1. zinc-blende gallium phosphide: DFT (r2SCAN) average volume per atom 20.2 A^3/atom; vs experimental value: volume = 20.24 Å³/atom (diffraction)
2. GeSi4C4Sn in Imm2, No. 44, +1% equibiaxial strain in (001): GFN1-xTB (tight binding) average volume per atom 13.4 A^3/atom
3. zinc-blende cadmium telluride in F-43m, No. 216, -2.4% equibiaxial strain in (001): DFT (PBE) elastic strain energy 5.524 meV atom⁻¹, ⟨σ_∥⟩ (tension positive) -0.966 GPa
4. Pb2GaTaN4 in P4mm, No. 99: vdW-DF-C09 (remark: doubtful: it includes the strain energy of another functional's geometry) formation energy from the elements -0.40 eV per atom
5. GeAsSe, two-dimensional (2D) nanosheet, uniaxial ΔL/L_0 = -1% along the in-plane direction orthogonal to a shortest lattice vector: HSE06@PBE ionization potential 6.18 eV
6. Pb2SSe in Pmmn, at 1.5 GPa: r2SCAN+rVV10 (remark: doubtful: it includes the strain energy of another functional's geometry) ΔH relative to P4/nmm -1.08 meV atom⁻¹
7. cadmium bromide, two-dimensional (2D) nanosheet: PET-OMAD-S (machine-learned potential) mean in-plane stiffness (2D Young's modulus) 23.71 N/m
8. ordered MoSe0.5Te1.5 in P3m1, No. 156, -1.2% equibiaxial strain in (0001): rev-vdW-DF2 reciprocal of the direction-averaged inverse hole effective mass 2.320 m_e, elastic strain energy 3.823 meV atom⁻¹, ⟨σ_∥⟩ (tension positive) -2.069 GPa
9. Ba2PCl in R-3m, No. 166, +4.5% [1-100] uniaxial strain: DFT (PBE) (remark: without LO-TO splitting) maximum zone-center phonon frequency (no LO-TO splitting) 215 cm⁻¹
10. TaRuN in P4/nmm, No. 129: PET-OMat-S (machine-learned potential) formation energy from the elements -0.64 eV per atom
11. ordered In0.5Ga0.5P in P3m1, No. 156: DFT (PBEsol) frequency of the lowest Γ-point optical mode (negative values denote imaginary frequencies) 60.56 cm⁻¹
12. CuInF4 in C2/m, No. 12, -0.8% equibiaxial strain in (001): PBE+D3(BJ) (remark: doubtful) frequency of the lowest Γ-point optical mode (negative values denote imaginary frequencies) -45.48 cm⁻¹
13. HfSi4C5 in I-4, No. 82: GLLB-SC reciprocal of the direction-averaged inverse hole effective mass 1.398 m_e
14. Pt6AgZn in P4/mmm, No. 123, +0.5% [100] uniaxial strain: DFT (PBEsol) unit-cell edge length c 7.792 Å, crystal density 18.69 g cm⁻³, mean nearest-neighbour distance 2.730 Å, shortest bond length from Pt to its first coordination sphere 2.715 Å, largest Pt–ligand distance in the first coordination shell 2.808 Å, ⟨ε_⊥⟩ -0.200 %
15. Ca2HfRuO6 in P4/mmm, No. 123, with the lattice vectors of Sr2HfRuO6: DFT (r2SCAN) (remark: doubtful) density of states within about 0.2 eV of the Fermi energy 0.215 states/eV per atom, spin polarization around the Fermi energy -87.69 %, maximum local spin moment 1.230 μB
16. Pd6MnO8 in Fm-3m, No. 225: DFT (PBE) (remark: doubtful) formation energy from the elements -0.37 eV per atom